Calculated properties

r²SCAN+rVV10 run on Cd3Te2Se (Cc) finished: volumetric mass density = 5.73 g/cc, energy relative to competing phases = 7 meV/atom, cohesive energy per atom = 2.53 eV per atom
a learned potential (on structures that it relaxed and DFT didn't) run on LuAlO3 (Pnma), ion: O, by: vacancy, directions: 3 finished: 3D percolation barrier for oxygen vacancy hopping, computed with a machine-learning force field (MLFF) = 0.80 eV
DFT-r2SCAN run on Co2SrAs2 (#139) finished: volume = 18.2 Å³/atom
DFT-r2SCAN run on PbTi2SnO6 (Amm2) finished: volumetric mass density = 6.40 g/cc, cohesive energy per atom = 5.76 eV per atom
r²SCAN+rVV10 run on Sb8Te9 (#166) finished: bulk modulus B = 33 GPa
DFT-HSE06 run on Ca3WO6 (R3) finished: theoretical E_g^dir = 5.09 eV
RPBE run on (11-21)-oriented InCuDy surface (#189) finished: RPBE adsorption energy of H = -0.72 eV
r²SCAN+rVV10 run on LaNiGe2 (Cmcm) finished: volumetric mass density = 7.45 g/cc, energy relative to competing phases = -49 meV/atom, cohesive energy per atom = 5.15 eV per atom, Fermi-level density of states = 0.45 per eV per atom
r²SCANh run on Mg32SiC15 (Im-3m) finished: net magnetization = 0.00 Bohr magnetons per atom
r²SCAN+rVV10 run on (22-1)-oriented Bi4Pb5 surface (#12) finished: work function φ = 3.91 eV
DFT-r2SCAN run on Fe2Co3Si (P-3m1), (10-13) surface finished: E_surf = 2.56 J m⁻²
DFT-r2SCAN run on Nb15BiN20 (#8) finished: E_form = -1.03 eV per atom
DFT-r2SCAN run on Cs2MgTe2 (Ibam) finished: bulk modulus B = 15 GPa
DFT-r2SCAN run on NiIr3B3 (R-3) finished: net magnetization = 0.00 Bohr magnetons per atom
DFT-HSE06 run on SrAl2O4 (C2) finished: theoretical E_g^dir = 6.12 eV [measured: SrAl2O4 (P21): optical gap 6.5 eV (onset of fundamental absorption in VUV spectra)]
DFT-r2SCAN run on FeMn8Sr8Na7H48 (#1) finished: modulus of rigidity (G) = 22 GPa, Young's modulus of elasticity = 56 GPa